When monoclinic ZnCuAg3 (Cm) is calculated with DFT (r2SCAN), the formation energy from the elements is 0.04 eV per atom.
When orthorhombic IrPtCuAl3 (Cmmm) is calculated with PET-OMat-S (machine-learned potential) (remark: without LO-TO splitting), the highest phonon wavenumber at q = 0 (without LO–TO splitting) is 364 cm^-1.
We ran DFT (r2SCAN) on cubic Y2AuMg (Fm-3m) and found that its elastic modulus C44 is 37.53 GPa, its VRH Poisson's ratio is 0.309, its longitudinal sound velocity v_l (polycrystalline) is 3.946 km/s, its transverse sound velocity v_t of the polycrystalline aggregate is 2.073 km/s and its Debye temperature derived from elastic moduli is 237.0 K.
When orthorhombic Fe5PtNi6 (Cmmm) is calculated with DFT (PBEsol), the near-Fermi-level density of states (DOS, window half-width ≈ 0.4 eV) is 0.881 states/eV per atom, the spin polarisation in the vicinity of the Fermi level is -40.93 % and the maximum site-projected spin moment is 2.694 Bohr magnetons.
When cubic Sc6SnGeN (F-43m) is calculated with MS-B86bl, the near-Fermi-level density of states (DOS, window half-width ≈ 0.2 eV) is 1.071 states/eV per atom.
When hexagonal YCuSi (P63/mmc) is calculated with DFT (LDA), the volume is 17.6 Å^3/atom. Experimentally, it has a volume of 18.49 Å³/atom (diffraction).
We ran vdW-DF3-opt1 on Zr2PtS6 (P-31m) (+2% biaxial strain in the (0001) plane) and found that its calculated bandgap is 1.02 eV.
We ran rev-vdW-DF2 on HfVS3Te (P3m1) (+3% biaxial strain in the (0001) plane) and found that its calculated bandgap is 0.00 eV.
We ran DFT (LDA) on tetragonal Ba4BiTe2I (I4/mmm) (remark: without LO-TO splitting) and found that its highest phonon wavenumber at q = 0 (without LO–TO splitting) is 113 cm^-1.
We ran MACE-MPA-0 (machine-learned potential) on orthorhombic Sb2InSn (Cmmm) and found that its compression modulus is 46 GPa.
When cubic RbNa2Bi (Fm-3m) is calculated with M06, the calculated direct gap E_g,dir is 0.796 eV.
We ran HSEsol+SOC on monoclinic V2ReS6 (Cm) (uniaxial strain ∥ [010]: -0.75%) and found that its calculated bandgap is 0.00 eV.
We ran PBEsol+D3(BJ) on In3Al3P2As4 (P3m1) (-1.5% biaxial strain in the (0001) plane) and found that its calculated bandgap is 0.69 eV.
When BeO (P42/mnm) (+3% biaxial strain in the (100) plane, other dimensions held) is calculated with DD-RSH-CAM, the calculated bandgap is 10.76 eV. In the lab, unstrained BeO (P63mc) shows a band gap of 10.59 eV (ground-state structure, not zinc-blende; at Γ).
When tetragonal UAu2B2C (I4/mmm) is calculated with PBEsol+SOC, the magnetic moment is 0.00 Bohr magnetons per atom.
We ran hybrid DFT (HSE06) on TiMo4Cu (F-43m) (remark: doubtful: it includes the strain energy of another functional's geometry) and found that its formation energy from the elements is 0.47 eV per atom.
When monoclinic RbK2FeF6 (P21/c) is calculated with PBE+U, the length of lattice vector a is 6.265 Å, the b lattice parameter is 6.527 Å, the c-axis lattice parameter is 10.90 Å and the β (conventional cell) is 124.9 deg.
When In5GaP3Sb3 (Pmm2) is calculated with hybrid DFT (HSE06), the calculated bandgap is 0.35 eV.
We ran optB86b-vdW on C8H32N4O16P4 (I-4) (at 4 GPa) (remark: doubtful) and found that its directionally averaged hole effective mass (harmonic mean) is 5.678 m0.
We ran DFT (r2SCAN) on hexagonal TaCrPt6 (P-6m2) (remark: doubtful: two programs disagree under PBEsol) and found that its near-Fermi-level density of states (DOS, window half-width ≈ 0.2 eV) is 0.825 states/eV per atom.
We ran PET-OMat-S (machine-learned potential) on rhombohedral NaSbTe2 (R3m) and found that its volume is 32.9 Å^3/atom.
When tetragonal CsRbH2 (P4/mmm) (+1.2% equibiaxial strain in (110)) is calculated with DFT (PBEsol), the volume is 24.4 Å^3/atom.
When monoclinic La3AsS3 (P21/m) (uniaxial strain ∥ [001]: -0.8%) is calculated with DFT (r2SCAN), the volume is 29.1 Å^3/atom.
When monoclinic C6H2F4 (P21/c) (at p = 6 GPa) is calculated with r²SCAN+D3(BJ) (remark: without LO-TO splitting), the highest phonon wavenumber at q = 0 (without LO–TO splitting) is 3313 cm^-1.
When RhAu3Cu4 (I4/mmm) is calculated with DFT (r2SCAN) (remark: without LO-TO splitting), the highest phonon wavenumber at q = 0 (without LO–TO splitting) is 214 cm^-1.
We ran DFT (r2SCAN) on monoclinic Ca3V2O8 (C2) and found that its electron band mass is 2.52 m0.
When orthorhombic IrCo5Ni (Cmmm) (+2% equibiaxial strain in (100)) is calculated with DFT (PBEsol), the magnetic moment is 1.20 Bohr magnetons per atom.
When orthorhombic MoPtB2 (Pnma) (with the lattice vectors of MoNiB2) is calculated with DFT (r2SCAN), the near-Fermi-level density of states (DOS, window half-width ≈ 0.4 eV) is 0.221 states/eV per atom.
When rhombohedral ZnAl4P4S (R3m) is calculated with hybrid DFT (HSE06), the density is 2.677 g/cm^3, the average nearest-neighbor distance ⟨d_NN⟩ is 2.340 Å, the length of lattice vector a is 3.867 Å, the c-axis lattice parameter is 47.31 Å and the average P-site bond length (4 nearest neighbors) is 2.365 Å.
We ran PET-MAD-S 1.6 (machine-learned potential) on hexagonal Hf3ZrSb2As2 (P-6m2) and found that its transverse sound velocity v_t of the polycrystalline aggregate is 2.499 km/s and its Debye temperature derived from elastic moduli is 296.2 K.
We ran DFT (r2SCAN) on orthorhombic Ti2VSi3 (Amm2) (-0.5% equibiaxial strain in (010)) and found that its volume is 13.8 Å^3/atom.
We ran SevenNet-l3i5 (machine-learned potential) on cubic LaAlSe3 (Pm-3m) and found that its longitudinal sound velocity v_l (polycrystalline) is 4.784 km/s, its transverse sound velocity v_t of the polycrystalline aggregate is 2.621 km/s and its Debye temperature derived from elastic moduli is 301.7 K.